SevenNet-l3i5 (machine-learned potential) gives U4N4I3Cl in I4mm a highest Gamma-point phonon wavenumber of the calculated cell of 572.9 cm⁻¹.
HSE predicts that the (010) facet of Hf3Lu4O12 in P-1, no. 2 (12.1 Å slab) has a computed bandgap of 5.27 eV.
GGA-PBEsol predicts that a neutral Ni vacancy (site 1 of 4) in ZrNi8Zn3 in P3m1 (36-atom cell, from the pure elements) has an E_f of 1.45 eV.
TASK predicts that Ca4GeTe5 in I4, no. 79 has a computed bandgap of 2.65 eV.
r²SCAN gives La4Cu2O in I4/mmm a cell parameter a of 4.992 angstrom and a unit cell dimension c of 14.36 angstrom.
HSE12s gives NiIr2O6 in P42/mnm, no. 136 a magnetization M of 0.22 μ_B/atom.
HISS gives an atomically thin sheet of Ga5In3Se4S4 in Pm, no. 6 (thickness of 2 layers) (remark: doubtful) a conduction band minimum below the vacuum level of 3.83 eV.
DSH gives a neutral oxygen vacancy (VO) (4-fold site) in HfLi2TeO6 in R3, no. 146 (70-atom supercell) a computed largest Eg near the Fermi energy of 4.941 eV and a computed energy gap between occupied and unoccupied states of 4.941 eV. As measured, undoped HfLi2TeO6 (R3) has a band gap of 3.98 eV (powder).